Simulation summary

Calculations on a substitutional Nb atom (Nb$_{\mathrm{W}}$) in body-centered cubic tungsten (6.25% Nb-doped) with DFT (PBEsol) yield a D(E) averaged from about 0.4 eV below to about 0.4 eV above E$_{F}$ of 0.444 states/eV per atom.
With revPBE, we obtain for the Nb$_{2}$Zr(010) surface (space group Fmmm, No. 69) (d$_{slab}$ = 14.8 Å) a density of states at the Fermi level of 1.596 states/eV per atom.
With MACE-MPA-0+D3(BJ) (machine-learned potential), we obtain for Si incorporated on the P sublattice (Si$_{\mathrm{P}}$) (8-fold site) in Sr$_{3}$P$_{4}$ (space group Cc, No. 9) (substitution level 1/16) a substitutional energy of 0.89 eV.
With PW91, we obtain for a (10-10) surface slab of BiIn$_{2}$Te$_{3}$ (~8 Å slab cut parallel to {211} of the cubic parent structure, with Y occupying the outermost In sites) a D(E) averaged from about 0.2 eV below to about 0.2 eV above E$_{F}$ of 0.335 states/eV per atom.
With DFT-LDA, we obtain for zinc-blende HgSe (space group F-43m) (remark: doubtful) a VRH shear modulus G of 12.16 GPa, a VRH Young's modulus of 34.08 GPa, a C$_{11}$ of 64.84 GPa, a C$_{12}$ of 53.99 GPa, a C$_{44}$ of 20.68 GPa and a ν$_{VRH}$ of 0.401. Experimentally, HgSe (F-43m) has a shear modulus of 14.8 GPa (isotropic average of measured elastic constants), a C11 of 61 GPa (300 K), a C12 of 44 GPa (cubic), a C44 of 22 GPa (cubic) and a Poisson's ratio of 0.361 (isotropic average of measured elastic constants).
With PBE+D3(BJ), we obtain for W$_{3}$S$_{5}$Se (space group Cm, No. 8) a calculated largest gap near E$_{F}$ of 0.909 eV and a calculated E$_{gap}$ (HOMO-LUMO) of 0.909 eV.
Calculations on the Al$_{4}$ZnPd(100) surface (space group I422, No. 97) (d$_{slab}$ = 12.4 Å) with DFT-LDA (remark: doubtful) yield a D(E) averaged from about 0.2 eV below to about 0.2 eV above E$_{F}$ of 0.402 states/eV per atom.
Calculations on PtSnS$_{4}$ (space group C2/m, No. 12) with PBE+D3(BJ) yield an average electron effective mass of 0.40 m_0.
Calculations on the ZrHfN$_{2}$(110) surface (space group P4/mmm, No. 123) (d$_{slab}$ = 4.6 Å) with DFT (PBE) yield an average distance from each atom to its closest neighbor of 2.217 Å, a slab thickness d between the centres of the outermost atoms of 2.380 Å and a shortest interatomic contact of 2.176 Å.
With HSE06@PBE, we obtain for the AgLiCl$_{2}$(110) surface (space group P4/mmm, No. 123) (d$_{slab}$ = 13.3 Å) a valence band maximum below the vacuum level of 5.96 eV.
Calculations on Cl incorporated on the S sublattice (Cl$_{\mathrm{S}}$) (3-fold site) in SnMo$_{6}$S$_{8}$ Chevrel phase (substitution level 1/16) with DFT (PBE) (remark: doubtful) yield a D(E) averaged from about 0.4 eV below to about 0.4 eV above E$_{F}$ of 0.413 states/eV per atom.
Calculations on the TiHfS$_{4}$(010) surface (space group Pc, No. 7) (d$_{slab}$ = 18.6 Å) with DFT (PBEsol) yield a valence band maximum below the vacuum level of 6.00 eV.